| Crystal | Space group | Case | Method | Remark | Result | lab value |
|---|---|---|---|---|---|---|
| cubic cadmium fluoride(111) slab | - | 15.6 Å thick layer | HSE06@PBE | - | calculated Eg 5.2 eV | bulk CdF2 (Fm-3m): band gap = 8.0 eV (approximate value) |
| sphalerite-type cadmium telluride(110) slab | - | 9.3 Å thick layer | PBEsol | - | calculated Eg 1.4 eV | bulk CdTe (zinc blende, F-43m): band gap = 1.5 eV |
| ordered Sn₀.₂₅Ge₀.₅Si₀.₂₅O₂ | C2, No. 5 | - | SevenNet-0 (machine-learned potential) | - | Voigt–Reuss–Hill shear modulus 20.15 GPa; Young's modulus (Voigt–Reuss–Hill average) 42.42 GPa; highest Γ-point phonon frequency of the simulation cell 1003 cm⁻¹; Ge₃SiO₈–Sn₃SiO₈ mixing energy (C2 endmembers as reference) -3.788 meV atom⁻¹ | - |
| NaLiAsPN₄(100) slab | I4̄, No. 82 | 4.9 Å thick layer | PBEsol | - | surface formation energy 1.4 J/m2 | - |
| rhombohedral aluminum carbide | R3̄m, No. 166 | neutral carbon-site vacancy (6-fold site), supercell of 49 atoms, under carbon-rich conditions | PBE | - | defect formation enthalpy ΔHf 3.0 eV | - |
| HgZnSeTe | R3m | (11-20) surface, 4.4 Å film | PET-MAD-S 1.6+D3(BJ) (machine-learned potential) | - | surface formation energy 0.3 J/m2 | - |
| MnSeO3 | Pnma | (100) surface, 6.0 Å film | LDA | not the ground state | ionisation energy 5.5 eV | - |
| 1T-SnSSe | - | - | PBE+D3(BJ) | - | calculated minimum vertical band gap 1.237 eV | - |
| bcc tungsten | - | - | LDA | - | D(E) averaged from about 0.4 eV below to about 0.4 eV above EF 0.482 states/eV per atom; direction-averaged Drude plasma frequency 8.148 eV; (ρλ)_avg over directions 7.479 10⁻¹⁶ Ω m² | plasma energy = 6.2 eV (295 K, Drude fit); W (Im-3m): product of resistivity and mean free path = 10.1 10⁻¹⁶ Ω m² (film, by Fuchs' model, Fuchs-Sondheimer fit of resistivity against thickness) |
| In4GaSb5 | Imm2 | (100) surface, 9.1 Å film | PBEsol | - | calculated minimum vertical band gap 0.670 eV | bulk Ga0.2In0.8Sb (alloy, F-43m): band gap = 0.23 eV (polycrystal, 300 K, electrical and optical) |
| SnBiSbSe₄ | R3m, No. 160 | two-dimensional crystal, layer count 2 | PBE0 | - | calculated minimum vertical band gap 1.175 eV | - |
| La₅YO₉ | R3, No. 146 | nitrogen replacing oxygen (site 2 of 5), 1-in-18 replacement | PBE | - | substitution energy E_sub 5.7 eV | - |